Simulation summary

Mg5Ag (R-3m, No. 166) by r2SCAN → theoretical energy band gap 0.00 eV
Mn2F3 (P-3m1) by r2SCAN+U → theoretical energy band gap 0.59 eV
NaCaMnO4 (Imma, No. 74) by r2SCAN+U → volume 12.5 A^3/atom
double perovskite Sr2YTaO6 by r2SCAN → volume 14.1 A^3/atom [expt.: volume = 14.04 Å³/atom (293 K, diffraction)]
CdMnS2 (P3m1, No. 156) by r2SCAN → energy gain of the lowest magnetic state found (collinear or noncollinear) over the trial's own order 10.8 meV per magnetic atom, noncollinear stabilization energy with the crystal structure held fixed 10.1 meV per magnetic atom, ∠(Si, Sj) for the closest spins that are neither parallel nor antiparallel 120 deg, energy gain of noncollinear order over the lowest collinear state 9.4 meV per magnetic atom, stabilisation energy of non-coplanar magnetic order with respect to the lowest-energy planar or collinear order 0.0 meV per magnetic atom, energy of the FM state above the lowest magnetic order (collinear or noncollinear) 92 meV per magnetic atom
double perovskite Ba2DySbO6 by r2SCAN → crystallographic density Dx 7.24 g/cm^3, energy relative to the most stable decomposition products -110 meV atom⁻¹ [expt.: density = 7.259 g/cm³ (cubic)]
LaBC3 (Pbam, No. 55) by PBE → theoretical energy band gap 0.00 eV
Be2NiO4 (R-3m) by r2SCAN+rVV10 → magnetic moment per atom 0.00 μB per atom
BiGeTaO6 (P-421m, No. 113) by r2SCAN+rVV10 → theoretical minimum vertical gap between the valence and conduction bands 2.76 eV
ThNbN2 (Pnma, No. 62) by r2SCAN → crystallographic density Dx 10.53 g/cm^3, energy relative to the most stable decomposition products -36 meV atom⁻¹, cohesive energy (E_coh) 7.08 eV atom⁻¹, density of states at the Fermi level 0.09 per eV per atom
YPt2Sn (P63/mmc, No. 194) by r2SCAN → crystallographic density Dx 12.31 g/cm^3, energy relative to the most stable decomposition products -32 meV atom⁻¹, cohesive energy (E_coh) 5.77 eV atom⁻¹, density of states at the Fermi level 0.44 per eV per atom
NaMnAs (P4/nmm, No. 129) by HSE06 → theoretical minimum vertical gap between the valence and conduction bands 1.87 eV
CsTl2TaS4 (P-421c, No. 114) by r2SCAN → volume 31.6 A^3/atom
ScRu2Pd2Al3 (R3m) by r2SCAN → magnetic moment per atom 0.00 μB per atom
α-GaF3, no spin by r2SCAN+U → theoretical energy band gap 6.22 eV [expt.: GaF3 (rhombohedral, R-3c): band gap = 9.6 eV]
ThScSb (P4/nmm, No. 129) by r2SCAN+rVV10 → formation energy from the elements -0.84 eV atom⁻¹
Fe2GaAl3 (P4mm), no spin by r2SCAN → formation energy from the elements -0.17 eV atom⁻¹
ScBeSi (P-6m2, No. 187) by r2SCAN → formation energy from the elements -0.63 eV atom⁻¹
Ca2ZnGe (P21/m) by r2SCAN → formation energy from the elements -0.57 eV atom⁻¹
NbVO4 (I-4, No. 82) by r2SCAN+rVV10 → formation energy from the elements -2.85 eV atom⁻¹
AgBr (Pm-3m, No. 221) by HSE06 → formation energy from the elements -0.31 eV atom⁻¹ [expt.: AgBr (Fm-3m): formation enthalpy = -23.99 kcal/mol (298 K)]
Y3BiO4I4 (P4mm, No. 99) by r2SCAN+rVV10 → formation energy from the elements -2.55 eV atom⁻¹
Tl3BO3 (P63/m, No. 176) by r2SCAN+rVV10 → shear modulus 14 GPa, elastic modulus 36 GPa
TlI2 (P-3m1, No. 164) by r2SCAN+rVV10 → magnetic moment per atom 0.00 μB per atom
CsAg2CuSe3 (P42/mmc, No. 131) by r2SCAN+rVV10 → volume 25.9 A^3/atom
TbPtIn (P-62m, No. 189) by PBE (remark: 4f moments left out) → magnetic moment per atom 0.00 μB per atom
KO3 (I4/mcm, No. 140) by r2SCAN → magnetic moment per atom 0.00 μB per atom
VAs (P63/mmc, No. 194) by r2SCAN → formation energy from the elements -0.66 eV atom⁻¹
Sr2V3O9 (P21, No. 4) by r2SCAN+rVV10 → crystallographic density Dx 4.22 g/cm^3, energy relative to the most stable decomposition products 9 meV atom⁻¹, cohesive energy (E_coh) 6.15 eV atom⁻¹
CaCu2TeBr2 (C2/m, No. 12) by HSEsol → magnetic moment per atom 0.00 μB per atom
Hg2TaBr6 (P-1, No. 2) by r2SCAN+rVV10 → formation energy from the elements -0.80 eV atom⁻¹
RbPbIO6 (P6322, No. 182) by r2SCAN+rVV10 → magnetic moment per atom 0.00 μB per atom